DFT results

| Crystal | Space group | System | Functional | V/N [A^3/atom] | lab value |
|---|---|---|---|---|---|
| ordered AuCd₀.₅Zn₀.₅ | P4/mmm | - | GGA-PBEsol | 16.8 | - |
| CuIn | P6₃/mmc | at 5 gigapascals | r²SCAN | 17.7 | - |
| CdHfN₂ | R3̄m | - | GGA-PBEsol | 14.7 | - |
| half-Heusler BiErPt | - | - | rVV10+U | 25.8 | - |
| GeH₆K₂Si | Pm | - | GGA-PBEsol | 15.6 | - |
| TiCo2Ge | Fm-3m | +1% biaxial strain in the (110) plane | r²SCAN | 12.4 | - |
| Al₂GaInN₄ | R3̄m | (0001) in-plane biaxial strain of +2% | r²SCAN | 10.0 | - |
| AlGaLiZn₂ | I4̄m2 | - | AM05 | 17.2 | - |
| PbSe₆Sn₅ | C2/m | - | PBE0 | 27.4 | - |
| Ga₂Ru | Fddd | (100) in-plane biaxial strain of -1% | GGA-PBEsol | 13.7 | - |
| ordered Ti₀.₅Zr₀.₅Si | C2/m | - | MS-B86bl | 16.5 | - |
| Nb₂Si | I4/mcm | - | PET-MAD-S 1.6 (machine-learned potential) | 16.4 | - |
| Nb3Co2Cu | P-3m1 | +2% uniaxial strain along [11-20] | GGA-PBEsol | 14.1 | - |
| Al₂Nb₅V | I4/mmm | - | r²SCAN | 16.9 | - |
| Al₄In₃Sb₇ | R3m | - | r²SCAN | 31.8 | - |
| ordered Si₀.₁₂₅Ge₀.₈₇₅ | P4̄m2 | at 8 gigapascals | PET-MAD-S 1.6 (machine-learned potential) | 20.5 | - |
| Zn2Ge2P2SbAs | P1 | +2.4% biaxial strain in the (001) plane | DFT-LDA | 22.5 | - |
| L10 CoPt | P4/mmm | - | GGA-PBEsol | 12.9 | volume = 13.34 Å³/atom (diffraction) |
| GaAl3PAs3 | Cm | -1% biaxial strain in the (010) plane | r²SCAN | 21.9 | - |
| CdI2-type O₂Pt | - | - | SCAN+rVV10 | 11.3 | - |
| Bi₂Sb₂SeTe₅ | C2/m | - | rev-vdW-DF2 | 32.9 | - |
| Ba₂LaO₆Ta | C2/m | (001) in-plane biaxial strain of -3% | PET-OMAD-S (machine-learned potential) | 15.7 | - |
| CSi₃ | P2/m | - | HISS | 14.8 | - |
| Al₃GaP₂Sb₂ | Cm | - | PET-OMat-S (machine-learned potential) | 25.1 | - |
| Mo₂Si₂TiZr | I4mm | - | r2SCAN+SOC | 16.4 | - |
| CdGaNaTe₃ | Cm | - | GGA-PBEsol | 34.3 | - |
| As₂BaCu | R3̄m | - | r²SCAN | 23.8 | - |
| AuPdRhZr | Pmmm | - | r²SCAN | 16.3 | - |
| ordered Zn₀.₅Hg₀.₅O | C2/c | (001) in-plane biaxial strain of -3% | optPBE-vdW | 13.8 | - |
| Ag5H4F | R-3m | - | PET-MAD-S 1.6 (machine-learned potential) | 10.8 | - |
| HgGa4P4Te | R3m | -2.4% biaxial strain in the (0001) plane | PET-OMat-S (machine-learned potential) | 22.5 | - |
| Pd2InHf | P4/mmm | - | r2SCAN-L | 18.4 | - |